1. magnesium beryllium zinc sulfide MgBeZn4S6 (space group Cm), +1% uniaxial strain along [100]: DFT-PBEsol conduction-band effective mass 0.22 m_e
2. Ir-Hg-Ga compound Ir2HgGa (space group P42/mmc): DFT (LDA) near-Fermi-level density of states (DOS, window half-width ≈ 0.4 eV) 0.498 states/eV per atom
3. In3Ga4P6As (space group Cm): DFT-PBEsol hole effective mass (harmonic mean over directions) 0.154 m_e
4. CsHgN3O6 (space group R3), -1.5% biaxial strain in the (0001) plane: DFT-HSE06 (remark: doubtful: two programs disagree under PBEsol) computed energy gap 2.6 eV
5. indium gallium aluminum arsenide In2Ga2Al3As7 (space group R3m): WC computed energy gap 0.3 eV
6. Rh-Ni compound Rh8Ni (space group I4/mmm): WC (remark: doubtful: it includes the strain energy of another functional's geometry) formation energy 0.0 eV per atom
7. ScTa5 (space group C2/m): DFT-PBEsol minimum optical phonon frequency ω_min at the Γ point (imaginary modes negative) 61.10 cm⁻¹
8. lead nickel fluoride Pb2NiF6 (space group P-3m1), on the lattice of Ba2NiF6: DFT-HSE06 highest spin magnetic moment among all atomic sites 1.786 μ_B
9. ZnAl4As4S (space group R3m), -2.4% biaxial strain in the (0001) plane: MACE-MPA-0+D3(BJ) (machine-learned potential) ΔE vs. the undeformed cell 12.86 meV/atom, average in-plane stress (tensile positive) -3.941 GPa
10. calcium lanthanum hafnium oxide CaLa2HfO6 (space group R-3): DFT-HSE06 formation energy -3.6 eV per atom
11. vanadium tin platinum selenide VSn2PtSe8 (space group P3m1), +0.8% uniaxial strain along [0001]: PBEsol+DMFT computed energy gap 0.0 eV
12. lutetium bismuth molybdenum nitride LuBi3Mo4N12 (space group C2): PET-OMAD-S (machine-learned potential) formation energy -0.2 eV per atom
13. NbPt3S3Se5 (space group P3m1), +2.25% uniaxial strain along [0001]: r²SCAN+D3(BJ) near-Fermi-level density of states (DOS, window half-width ≈ 0.4 eV) 0.292 states/eV per atom, ΔE vs. the undeformed cell 0.727 meV/atom, σ (uniaxial, tension positive) 0.502 GPa
14. Ag-Cu compound Ag9Cu (space group P4/m): DFT-r2SCAN formation energy 0.0 eV per atom
15. Fe3Al (space group Fm-3m), -1% biaxial strain in the (111) plane: DFT (LDA) computed energy gap 0.0 eV [experimental value: unstrained Fe3Al (Fm-3m): band gap = 0 eV (metallic, no gap)]
16. HgI (mercurous iodide) (space group I4/mmm), at 0.5 GPa: HSE06+D3 computed energy gap 2.3 eV [experimental value: HgI (I4/mmm): band gap = 2.37 eV (at 300 K, by optical absorption, on a single crystal)]